Calculated properties

Crystal  Symmetry  System  Method  Result  measured
NiHf2GeSi  C2/m  -  DFT (r2SCAN)  lattice constant a 9.729 Å; cell parameter along the b axis 3.879 Å; c-axis lattice parameter 9.518 Å; ρ 10.81 g/cm^3; mean nearest-neighbour (NN) spacing 2.468 Å; lattice angle β of the conventional cell 117.9 degrees  -
ordered In0.75Al0.25P0.25As0.75  Pm  -  DFT (r2SCAN)  lattice constant a 7.274 Å; cell parameter along the b axis 4.207 Å; c-axis lattice parameter 7.291 Å  -
Ba3SiO5 (tribarium silicate)  I4/mcm  -  DFT (r2SCAN)  lattice constant a 7.298 Å; c-axis lattice parameter 11.27 Å  a = 7.302, c = 11.218 Å (diffraction)
W4V5Ta  P4/mmm  -  DFT (r2SCAN)  lattice constant a 3.077 Å; c-axis lattice parameter 15.49 Å; ρ 13.26 g/cm^3; mean nearest-neighbour (NN) spacing 2.655 Å; shortest interatomic distance d_min 2.634 Å  -
Ni3Ir3Zr2  Pmmm  Fe at the Ir position (FeIr) (site 3 of 3), 16.7% Fe  DFT (r2SCAN)  lattice constant a 3.849 Å; cell parameter along the b axis 3.877 Å; c-axis lattice parameter 7.638 Å; average of the 12 shortest interatomic distances from the doping site 2.740 Å; per-atom volume change ΔV/V0 -0.319 %  -
ZrGeO4 (zirconium germanate)  C2/c  Sc at the Zr position (ScZr), 1 in 4  DFT (r2SCAN)  lattice constant a 6.897 Å; cell parameter along the b axis 10.61 Å; c-axis lattice parameter 4.878 Å; average of the 8 shortest interatomic distances from the doping site 2.230 Å; per-atom volume change ΔV/V0 0.108 %  -
MgScPt  P31m  Cd substituting for Mg, 1 in 9  DFT (r2SCAN)  lattice constant a 7.105 Å; c-axis lattice parameter 3.901 Å; average of the 4 shortest interatomic distances from the doping site 2.765 Å; per-atom volume change ΔV/V0 0.259 %  -
rhombohedral tetracesium lead hexabromide  -  In at the Pb position (InPb), 1 in 4  hybrid DFT (HSE06)  lattice constant a 13.95 Å; c-axis lattice parameter 17.45 Å; average of the 6 shortest interatomic distances from the doping site 2.952 Å; per-atom volume change ΔV/V0 -0.554 %  -
AgAlSe2 (silver aluminum selenide)  P42/m  -  hybrid DFT (HSE06)  lattice constant a 6.524 Å; c-axis lattice parameter 6.159 Å; ρ 3.709 g/cm^3; mean nearest-neighbour (NN) spacing 2.436 Å; shortest interatomic distance d_min 2.412 Å  AgAlSe2 (chalcopyrite, I-42d): density 5.07 g/cm³ (X-ray)
MgTiTa2O8  C2  -  hybrid DFT (HSE06)  lattice constant a 6.570 Å; cell parameter along the b axis 10.50 Å; c-axis lattice parameter 4.835 Å  -
zinc aluminate spinel  -  Nb at the Zn position (NbZn), 1 in 8  DFT (r2SCAN)  lattice constant a 8.135 Å; average of the 4 shortest interatomic distances from the doping site 2.054 Å; per-atom volume change ΔV/V0 2.042 %  -
Ni5Fe3  Cmmm  Ru at the Fe position (RuFe) (next to 4 Fe and 8 Ni), 1 in 12  DFT (r2SCAN)  lattice constant a 7.102 Å; cell parameter along the b axis 7.112 Å; c-axis lattice parameter 3.521 Å; average of the 12 shortest interatomic distances from the doping site 2.534 Å; per-atom volume change ΔV/V0 0.853 %  -